Calculated properties

Formula; Space group; System; observed; Theory; Remark; Result
Zr4C3N; #166; -; -; GGA-PBEsol; -; "elastic shear modulus 182 GPa; elastic modulus 436 GPa"
RbLaSiS4(310) surface; #62; -; -; r²SCAN; -; γ_surf 0.3 J/m2
Pb16PtZr12Ti3O48; #1; -; -; r²SCAN; -; formation enthalpy -2.6 eV/atom
alpha-lanthanum metaborate; -; -; -; HSE; -; "clamped-ion dielectric permittivity ε(∞) 3.02; lowest optical phonon frequency at Γ 101 cm⁻¹; top of the phonon spectrum at Γ with the LO–TO correction applied 1570 cm⁻¹"
FeRh4Si2; #166; -; -; r²SCAN; the magnetic order is undecided; net magnetization 0.6 Bohr magnetons per atom
2H-MoSe2; P63/mmc; -; -; rev-vdW-DF2; -; net magnetization 0.0 Bohr magnetons per atom
Li2BaAu3; #63; -; -; r2SCAN+rVV10; -; K0 43 GPa
CaPd3As2(11-3) surface; #12; -; -; r²SCAN; -; work function Φ 4.4 eV
CsGaS2-mC16; #15; -; -; r2SCAN+rVV10; -; "energy separation to the next conduction band at the CBM 0.80 eV; minimum splitting between the top two valence bands near the VBM 0.10 eV; smallest principal effective mass of holes 1.70 m_0; maximum eigenvalue of the hole effective-mass tensor 23.66 m_0; magnitude of the exchange splitting of the valence band edge 0.00 eV; splitting between the top two valence bands at the VBM 0.23 eV"
Zr5Al3N; #193; -; -; GGA-PBEsol; -; computed Eg 0.0 eV
TlBi2O6; P42/mnm; (110) surface; -; r²SCAN; -; work function Φ 6.5 eV
defect chalcopyrite HgIn2Te4; #82; -; volume = 33.81 Å³/atom (diffraction); HSE; -; cell volume per atom 36 Å³/atom
AgMnF4; P21/c; -; -; HSE; -; cell volume per atom 14 Å³/atom
quaternary Heusler TiFeCoAl; -; -; -; r²SCAN; -; formation enthalpy -0.5 eV/atom
hafnium tin carbide MAX phase; -; neutral C vacancy, C-rich; -; r²SCAN; -; energy of formation 3.5 eV
V5Si3B; P63/mcm; -; -; r²SCAN; -; "elongation of the equilibrium crystal habit 1.03; flatness of the equilibrium crystal shape 1; proportion of the equilibrium particle surface occupied by the dominant facet type 30 %; average surface energy γ_avg of the Wulff particle 2.698 J/m2; E_f of a 5 nm nanoparticle -0.436 eV/atom; Wadell sphericity of the Wulff polyhedron 0.97"
langasite-type CTGS; -; -; -; r²SCAN; -; formation enthalpy -2.9 eV/atom
Ti3Zn2In2; #65; -; -; r²SCAN; -; cell volume per atom 17 Å³/atom
dicobalt nitride; #58; As as a dilute alloying solute; -; r²SCAN; -; "enthalpy of dissolution per As atom 1.90 eV; arsenic solution energy E_sol at saturation 2.31 eV; volume change per As solute atom 15.5 Å3"
HfNbN3; #62; -; -; HSE; -; cell volume per atom 10 Å³/atom
CaHf2Ir3(001) surface; #123; -; -; the study of adsorption in HSE06 (starting from r2SCAN's structures); -; E_ads of CO (HSE06) -1.127 eV
scheelite-type strontium tungstate; -; ion: H, by: interstitial, directions: 3; -; a learned potential (on structures that it relaxed and DFT didn't); -; Em (H_i, 3D, MLIP) 0.582 eV
Cs12CaHg11Sb12Se36; #8; -; -; HSE; -; "computed minimum direct energy gap 1.92 eV; computed band gap with SOC 1.79 eV; ρ 5.40 g/cm³; E_hull (compound itself excluded from the hull) 48 meV per atom"
Cu2ZnSiTeSe3; Cm; -; -; r²SCAN; -; "ρ 5.42 g/cm³; E_hull (compound itself excluded from the hull) 30 meV per atom; cohesive energy (E_coh) 3.38 eV/atom"
Y16Si31P; #42; -; -; r²SCAN; -; K0 83 GPa
ScInO3; #148; -; -; HSE; -; computed Eg 4.9 eV
MgAg6Zn6(001) surface; #71; -; -; RPBE; on the MgAg4 side of (001), next to Ag and Mg; "ΔE‡(O2* dissociation, RPBE) 0.13 eV; RPBE energy of O2 fragments coadsorbed on neighboring sites -3.19 eV; ETS for O2 dissociation in RPBE -0.99 eV"
CuGa5Se8; #5; -; -; r²SCAN; -; "ρ 5.17 g/cm³; E_hull (compound itself excluded from the hull) -5 meV per atom; cohesive energy (E_coh) 3.41 eV/atom"
AcAu3Ge; I4mm; (112) surface; -; r²SCAN; on the Ge side of (112), O next to Ac, H to Ac and Ge; "DFT-r2SCAN reaction barrier for H2O dissociation from the adsorbed molecular precursor 0.64 eV; r2SCAN saddle-point energy for H2O dissociation -0.321 eV"
InSbO3; R-3; -; -; r2SCAN+rVV10; -; exfoliation energy normalised by in-plane area 19.32 meV Å⁻²
Sc2Rh3Zn; P-3m1; -; -; r²SCAN; -; K0 161 GPa
Na12Co4NbO4(CO3)4(PO4)3; P1; -; -; HSE; -; computed Eg 4.8 eV